Calculated properties

When cubic Rb2LiMoF6 (space group Fm-3m, #225) (keeping the K2LiMoF6 lattice) is calculated with r2SCAN meta-GGA, the calculated bandgap energy is 2.91 eV. When rhombohedral Li3MoO3F3 (space group R3, #146) ((0001)-plane biaxial strain: +1%) is calculated with HSE06 hybrid DFT, the calculated bandgap energy is 5.61 eV. When Y2LiSb4 (space group P-4m2) is calculated with HSE06 hybrid DFT, the calculated bandgap energy is 0.00 eV. When trigonal MgMn2P2 (space group P-3m1, #164) is calculated with HSE06 hybrid DFT, the calculated bandgap energy is 0.00 eV. When V2MoCu (space group P4/nmm) is calculated with HSE12, the calculated bandgap energy is 0.00 eV. We ran r2SCAN+rVV10 on Ni2GeO4 (space group Fd-3m) (at 4 GPa) and found that its calculated bandgap energy is 2.23 eV. When 1T-PdSe2 (sheared by +0.75% between the [0001] and [1-100] axes) is calculated with PBEsol+DMFT, the calculated bandgap energy is 0.00 eV. Measurements on unstrained PdSe2 (layered pentagonal, Pbca) find a band gap of 0.49 eV (300 K, photoconductor spectral response). We ran HSEsol on orthorhombic ReVB2 (space group Amm2, #38) and found that its calculated bandgap energy is 0.00 eV. When tetragonal Cu5InSb (space group P4/mmm, #123) is calculated with HSE06 hybrid DFT, the calculated bandgap energy is 0.00 eV. We ran HSE06 hybrid DFT on rutile-type RuO2 (sheared by +1.8% between the [110] and [001] axes) and found that its calculated bandgap energy is 0.00 eV. When unstrained RuO2 (rutile, P42/mnm) is measured, the band gap is 0 eV (metallic, no gap). When orthorhombic ordered Mg0.75Zn0.25O (space group Pmmm, #47) ((001) biaxial strain, ε∥ = +2.4%, ε⊥ = 0) is calculated with r2SCANh, the calculated bandgap energy is 4.40 eV. We ran GGA-PBEsol on monoclinic Ca4Cu3AuGa2 (space group Cm, #8) and found that its calculated bandgap energy is 0.00 eV. We ran GW (G₀W₀@r2SCAN) on orthorhombic MgZn3S2Se2 (space group Amm2, #38) and found that its calculated bandgap energy is 3.19 eV. We ran GGA-PBEsol on K2Sb2STe2Se (space group P1) and found that its calculated bandgap energy is 0.87 eV. When monoclinic Mo3S2SeTe3 (space group Cm, #8) (P = 2 GPa) is calculated with HSE06+D3(BJ), the calculated bandgap energy is 1.01 eV. When orthorhombic CdHg2STe2 (space group C222, #21) is calculated with HSE06 hybrid DFT, the calculated bandgap energy is 0.00 eV.